Calculated properties

At the revPBE level, AlH3 (R-3c) shows a calculated energy gap of 2.0 eV. Measurements on it find an optical gap of 3.72 eV (powder, UV-vis diffuse reflectance absorption edge).

According to PET-MAD-S 1.6 (machine-learned potential), CsCl-type CdY has an atomic volume of 26 Å³ per atom. In the lab, it shows a volume of 25.72 Å³/atom (diffraction).

At the MACE-MPA-0 (machine-learned potential) level, CaCu₂GeSe₄ (I4̄) shows a bulk modulus of 48 GPa.

At the PBE level, PtNiGeSi (Pm) (external pressure of 15 GPa) shows a longest Ge–X distance (X = first-shell neighbor) of 2.656 angstrom and a volume change of -7.683 %.

At the r²SCAN level, V₅O₁₂ (C2) (keeping the Nb₅O₁₂ lattice) shows a maximum spin magnetic moment on a single atom of 0.606 μ_B.

According to LAK, BiGaO₃ (I4/mcm) has a calculated energy gap of 1.9 eV.

At the vdW-DF level, FeI2 (P-3m1) shows a ΔH_f of -0.5 eV atom⁻¹. Measurements on it find a formation enthalpy of -27 kcal/mol (298 K).

According to HSE06, Na6PBi (P-6m2) has a calculated energy gap of 0.3 eV.